Calculated properties

## ScCr6Ge6 (10-11) (P6/mmm), 3.8-Å-thick slab
LDA results
remark: doubtful: it includes the strain energy of another functional's geometry
surface energy: 1.7 J/m2

## LuAlB2O6 (R-3), Cl_O, 1 in every 24 substituted
r2SCAN results
substitution energy: 6.9 eV

## Ti4PdCu (P2/m)
OFR2 results
density of states within about 0.4 eV of the Fermi level: 0.728 states/eV per atom

## HfNi2As2 (11-20) (P-3m1), 3.9-Å-thick slab
r²SCAN+rVV10 results
calculated band gap: 0.0 eV

## Sc4AuGa3 (Pmm2), neutral Sc vacancy (next to 1 Au and 6 Ga), 32-atom cell
HSE06 results
density of states within about 0.4 eV of the Fermi level: 0.550 states/eV per atom

## Mn2FeCo (1 0 0) (I4/mmm), 3.4-Å-thick slab
PBEsol results
net moment: 2.8 μB/atom

## Pd2NiTe6 (C2/m)
PBEsol results
remark: without LO-TO splitting
top optical phonon: 244 cm-1

## HfGe (0 0 1) (Fm-3m), 21.5-Å-thick slab
PBEsol results
density of states within about 0.2 eV of the Fermi level: 0.216 states/eV per atom

## In6AlP3As4 (Cm), v_In× (site 4 of 6), 42-site supercell
HSE12s results
remark: doubtful: the cells may differ in a second way, such as a distortion that only some of them made, so their differences needn't come from the stated change
density of states within about 0.4 eV of the Fermi level: 0.367 states/eV per atom

## MnAl (Pm-3m), Co_Al, 1 in every 16 substituted
EV93 results
density of states within about 0.4 eV of the Fermi level: 0.772 states/eV per atom
spin polarisation near the Fermi level: -25.99 %
net spin moment of the cell: 48.12 μB
largest spin moment on one atom: 3.025 μB

## IrAg2Zn8 (0 0 1) (Immm), 11.3-Å-thick slab
r2SCAN results
mean distance to the nearest neighbour: 2.568 Å
distance between the film's outermost nuclei: 10.31 Å
shortest distance between two atoms: 2.531 Å

## ZrIrPtZn (I-4m2)
PBEsol results
remark: without LO-TO splitting
top optical phonon: 229 cm-1

## Cu3Sn, (001) film, about 10 Å thick, with In for the outermost Sn
vdW-DF3-opt1 results
density of states within about 0.2 eV of the Fermi level: 0.335 states/eV per atom

## InAlBSb3 (Imm2), Sb_Al×, 30-atom supercell, elemental reference states
HSE06 results
remark: doubtful: it includes the strain energy of another functional's geometry
defect formation energy: 2.3 eV

## FeCo4NiPd2 (Cm)
PET-OMat-S (machine-learned potential) results
volume: 12 Å³/atom

## Sr2PdGe2 (C2/m)
HSE06 results
density of states within about 0.2 eV of the Fermi level: 0.424 states/eV per atom

## In2TeSe (P6_3mc), ultrathin sheet, layer number N = 1
MACE-MPA-0+D3(BJ) (machine-learned potential) results
energy of formation: -0.3 eV/atom

## NiPd2Fe (P4/mmm)
LDA (VWN) results
net moment: 1.1 μB/atom

## Y4RhNi (1 1 0) (C2/c), 12.4-Å-thick slab
HSEsol results
remark: doubtful: it includes the strain energy of another functional's geometry
surface energy: 1.1 J/m2

## TiTa6Nb2 (10-10) (P-3m1), 8.0-Å-thick slab
HSEsol results
remark: doubtful: it includes the strain energy of another functional's geometry
surface energy: 3.0 J/m2

## CsAgO (I4/mmm), Ni_Ag, 1 in every 12 substituted
LDA results
net spin moment of the cell: 1 μB
largest spin moment on one atom: 0.743 μB

## SnCl2 (C2/m)
rVV10 results
volume: 28 Å³/atom
experimental value: SnCl2 (Pnma): volume 26.49 Å³/atom (diffraction)

## CrCo2Zn2 (I4/mmm), Cr_Zn×, 25-site supercell
r2SCAN results
remark: doubtful: the cells may be in different spin or electronic states, so their differences needn't come from the stated change
density of states within about 0.4 eV of the Fermi level: 0.680 states/eV per atom
net spin moment of the cell: 6.2 μB

## HfTi2C2N (P3m1)
PET-OMat-S (machine-learned potential) results
energy of formation: -1.2 eV/atom